[GGA-PBEsol] AgSn (Pmmn): V/N = 21.3 Å3/atom
[LAK] In4Sb3N (No. 215): V/N = 31.0 Å3/atom
[r²SCAN] SbNbO4 (No. 65), at 12 GPa: V/N = 12.5 Å3/atom; vs lab value: SbNbO4 (Pna21) at ambient pressure: volume 13.47 Å³/atom (diffraction)
[GGA-PBE] ordered CdS0.5Se0.5 (No. 8): V/N = 27.7 Å3/atom
[GGA-PBE] Ga6InSb7 (No. 160): V/N = 31.0 Å3/atom
[GGA-PBE] Cs2MnS2 (Ibam), +1% uniaxial strain along [001]: V/N = 34.1 Å3/atom; vs lab value: unstrained Cs2MnS2 (Ibam): volume 33.54 Å³/atom (diffraction)
[SevenNet-l3i5 (machine-learned potential)] NiFe (No. 12), -1.5% biaxial strain in the (001) plane: V/N = 11.3 Å3/atom; vs lab value: unstrained NiFe (P4/mmm): volume 11.49 Å³/atom (diffraction)
[SevenNet-l3i5 (machine-learned potential)] GeZnSi2O6 (No. 146) (remark: doubtful: it relaxed to a cell whose proportions differ from the given one's by over 8%): V/N = 14.6 Å3/atom
[r²SCAN] Zr2Rh4AlSb (No. 166), +2% biaxial strain in the (0001) plane: V/N = 16.8 Å3/atom
[GGA-PBEsol] ordered MgSn0.5Si0.5O3 (No. 8): V/N = 11.6 Å3/atom
[PBE+D3(BJ)] ZrSnSe4 (No. 10), at 4 GPa: V/N = 23.1 Å3/atom
[r²SCAN+D3(BJ)] GaSbN2 (No. 156), at 0.5 GPa: V/N = 15.8 Å3/atom